B10F12 (I41/a): calculated and measured properties

Volume: calculated: r2SCAN+rVV10 11.78 Å³/atom | expt.: 12.87 Å³/atom (diffraction)